{"compound": "molybdenum iron boride (Mo2FeB2)", "space_group": "P4/mbm", "system": "(301) slab", "method": "r²SCAN", "E_surf [J/m2]": 3.25}
{"compound": "SnZnSbP", "space_group": "Cc", "method": "r²SCAN", "r2SCAN-calculated ε_inf": 14.03}
{"compound": "silicon ditelluride (SiTe2)", "space_group": "Ibam", "system": "scheme: MBD, parts: chains", "method": "HSE06+TS", "inter-chain binding energy per unit length in HSE06 with the TS-vdW correction [meV/Å]": 123}
{"compound": "AlMg2Sm3", "space_group": "P-3m1", "system": "(11-20) slab", "method": "r²SCAN", "E_surf [J/m2]": 1.02}
{"compound": "full-Heusler FeCo2Ge", "system": "(211) slab", "method": "r²SCAN", "E_surf [J/m2]": 2.26}
{"compound": "β-silicon nitride", "method": "derived from diffusion Monte Carlo on cohesion (with LDA's fixed nodes) and from the RPA on formation and cohesion (on r2SCAN's orbitals)", "amount by which the random phase approximation underestimates the cohesive energy [eV per atom]": 0.27}
{"compound": "Mn2PrSi2C", "space_group": "P4/mmm", "method": "r²SCAN", "remark": "4f moments left out", "largest atomic magnetic moment [μB]": 2.42, "J_s [T]": 0.00, "magnitude of the spin polarization at the Fermi level [%]": 0.00, "energetic preference for ferromagnetism over the lowest-lying alternative ordering [meV per magnetic atom]": -44}
{"compound": "Mg2Cd3TeS4", "space_group": "P21", "method": "r²SCAN", "crystallographic density D_x [g/cc]": 4.10, "formation energy with respect to competing phases [meV per atom]": 44, "E_coh [eV per atom]": 3.14}
{"compound": "MnW2B2", "space_group": "P4/mbm", "method": "r²SCAN", "E_form [eV per atom]": -0.43}
{"compound": "Fe3Si2O8", "space_group": "P21/c", "method": "r2SCAN+U", "E_form [eV per atom]": -2.28}
{"compound": "NiAs-type manganese antimonide", "experimental value": "density = 6.9 g/cm³ (hexagonal, 298 K)", "method": "r²SCAN", "crystallographic density D_x [g/cc]": 6.79, "formation energy with respect to competing phases [meV per atom]": -22, "E_coh [eV per atom]": 3.12, "total density of states (TDOS) at E_F [per eV per atom]": 0.41}
{"compound": "Mn7C3", "space_group": "Pnma", "experimental value": "density = 7.356 g/cm³ (X-ray)", "method": "r²SCAN", "crystallographic density D_x [g/cc]": 6.83, "formation energy with respect to competing phases [meV per atom]": 86, "E_coh [eV per atom]": 4.54, "total density of states (TDOS) at E_F [per eV per atom]": 0.51}
{"compound": "NaCl-type thorium monosulfide", "experimental value": "volume = 22.80 Å³/atom (diffraction)", "method": "r²SCAN", "volume per atom [Å3/atom]": 23.4}
{"compound": "Ga2SiSe", "space_group": "I-42d", "method": "r2SCAN+rVV10", "remark": "the crystal is unstable", "energy released on O2 uptake [eV per molecule]": 9.33}
{"compound": "Cr3Fe2MgO8", "space_group": "R3m", "method": "r2SCAN+U", "shear modulus of elasticity [GPa]": 70, "modulus of elasticity in tension [GPa]": 186}
{"compound": "CdNaRbO2", "space_group": "C2/c", "method": "AFQMC on cohesion (against r2SCAN)", "AFQMC correction to E_coh [eV per atom]": 0.00}